Calculated properties

compound & symmetry & system & method & remark & result & experimental value \\
\hline
Ca6MgCd3InGa & I4mm & - & DFT-r2SCAN & - & computed band gap 0.0 eV & - \\
TiIrZnAl & F-43m & - & PET-MAD-S 1.6 (machine-learned potential) & - & lowest optical phonon at the zone centre (negative if imaginary) 101.0 cm⁻¹ & - \\
Zr$_{6}$Ni$_{2}$ON & C2/m & - & DFT-PBEsol & - & longitudinal speed of sound in a polycrystal 6.123 km/s; transverse speed of sound in a polycrystal 3.329 km/s; elastic Debye temperature 442.0 K & - \\
Na$_{2}$AcYTe$_{4}$ & P2/m & - & DFT-r2SCAN & - & mean distance from Te to its 6 nearest neighbours 3.259 Å & - \\
Be4SeTe3 & P-4m2 & at 4 GPa & DFT-PBEsol & without LO-TO splitting & highest zone-center phonon frequency 588 cm-1 & - \\
Na$_{3}$AuO & Pm-3m & - & WC & without LO-TO splitting & highest zone-center phonon frequency 381 cm-1 & - \\
ordered MgS$_{0.2}$Se$_{0.8}$ & I4/mmm & - & BEEF-vdW & - & volume 20 Å³/atom & - \\
Hg2STe & I-42d & - & DFT-PBEsol & - & volume 30 Å³/atom & - \\
ScNaSe$_{2}$ & R3m & on the lattice of ScAgSe2 & DFT-r2SCAN & - & lowest optical phonon at the zone centre (negative if imaginary) 82.41 cm⁻¹; mean electronic relative permittivity 5.802; long-wavelength refractive index (mean over directions) 2.409; birefringence (extraordinary less ordinary index) -0.532 & - \\
KNaTiF$_{6}$ & P312 & +3% biaxial strain in the (10-10) plane & DFT-r2SCAN & - & lattice constant c 5.534 Å; density 2.439 g/cm³; mean distance to the nearest neighbour 2.011 Å; shortest distance from F to its first shell of neighbours 1.875 Å; longest distance from F to its first shell of neighbours 1.881 Å; strain normal to the (10-10) plane -2.583 % & - \\
Lu$_{2}$Sc$_{3}$In$_{2}$N$_{7}$ & R3m & - & DFT-PBEsol & - & mean electron effective mass 0.40 m_e & - \\
CsAuZnSe$_{2}$ & Cmme & - & DFT-PBEsol & - & volume 28 Å³/atom & - \\
Zr$_{4}$CdGa & I422 & +2% uniaxial strain along [110] & DFT-r2SCAN & - & mean transverse strain -0.685 % & - \\
Sc$_{6}$CuAuIn$_{4}$ & I4/mmm & +3% biaxial strain in the (001) plane & DFT-HSE06 & - & density of states within about 0.4 eV of the Fermi level 0.468 states/eV per atom; energy relative to the unstrained cell 10.44 meV/atom; mean in-plane stress, positive in tension 2.471 GPa & - \\
RbScO$_{2}$ & P6$_{3}$/mmc & at 6 GPa & DFT-HSE06 & - & volume 14 Å³/atom & RbScO2 (P63/mmc) at ambient pressure: volume = 14.63 Å³/atom (diffraction) \\
Cr$_{7}$Ir & I4/mmm & - & DFT (LDA) & doubtful: the run may have ended in a false, metastable or unconverged electronic or spin state & net magnetic moment 0.0 μB/atom & - \\
LuTiSi & P4/nmm & - & DFT (LDA) & - & density of states within about 0.2 eV of the Fermi level 0.915 states/eV per atom & - \\
LaYAuZn & F-43m & - & DFT-HSE06 & - & bulk modulus 66 GPa & - \\
SnPtO$_{4}$ & I4$_{1}$md & - & SevenNet-l3i5 (machine-learned potential) & - & formation energy -1.0 eV/atom & - \\
BaLa & P-6m2 & on the lattice of BaSr & DFT-HSE06 & - & density of states within about 0.2 eV of the Fermi level 2.191 states/eV per atom; mean Fermi velocity 1.994 10⁵ m/s & - \\
CsK2LiCl4 & Cmmm & - & DFT-PBEsol & - & elastic Debye temperature 195.9 K & - \\
Mg$_{2}$Hg$_{3}$S$_{4}$Te & R3m & - & DFT (LDA) & - & computed band gap 0.0 eV & - \\
RbLaAu$_{2}$Br$_{6}$ & R3 & - & EV93 & - & mean electron effective mass 0.33 m_e & - \\
RbScTe2 & P-3m1 & - & PET-OMAD-S (machine-learned potential) & without LO-TO splitting & highest zone-center phonon frequency 238 cm-1 & - \\
Pd$_{2}$InF$_{8}$ & C2/m & -0.5% uniaxial strain along [010] & DFT-PBEsol & - & lowest optical phonon at the zone centre (negative if imaginary) 57.23 cm⁻¹ & - \\
MnSi$_{4}$ & I4/mmm & - & DFT-r2SCAN & - & density of states within about 0.4 eV of the Fermi level 0.349 states/eV per atom; spin polarisation near the Fermi level -25.75 %; highest zone-centre vibration of the computed cell 442.4 cm⁻¹; largest spin moment on one atom 1.464 μB & - \\
InScB$_{2}$As$_{4}$ & I-42m & - & DFT-r2SCAN & - & formation energy -0.1 eV/atom & - \\
Ca$_{2}$CdO$_{3}$ & Immm & - & DFT-r2SCAN & - & lowest optical phonon at the zone centre (negative if imaginary) 122.2 cm⁻¹; mean electronic relative permittivity 4.064; long-wavelength refractive index (mean over directions) 2.016 & - \\
B$_{2}$NP & I-42d & -3.6% biaxial strain in the (001) plane & SevenNet-l3i5 (machine-learned potential) & - & volume 8 Å³/atom & - \\
rhombohedral boron nitride & - & +3% uniaxial strain along [11-20], other dimensions held & GFN1-xTB (tight binding) & - & energy relative to the unstrained cell 20.53 meV/atom; uniaxial stress, positive in tension 23.02 GPa & - \\
IrBiS & Pca2$_{1}$ & - & rev-vdW-DF2 & - & computed smallest direct gap 1.022 eV & - \\
PbZn$_{2}$Te$_{3}$ & Imm2 & on the lattice of HgZn2Te3 & DFT-HSE06 & - & mean distance to the nearest neighbour 2.647 Å; mean distance from the Pb site to its 4 nearest neighbours 3.053 Å & - \\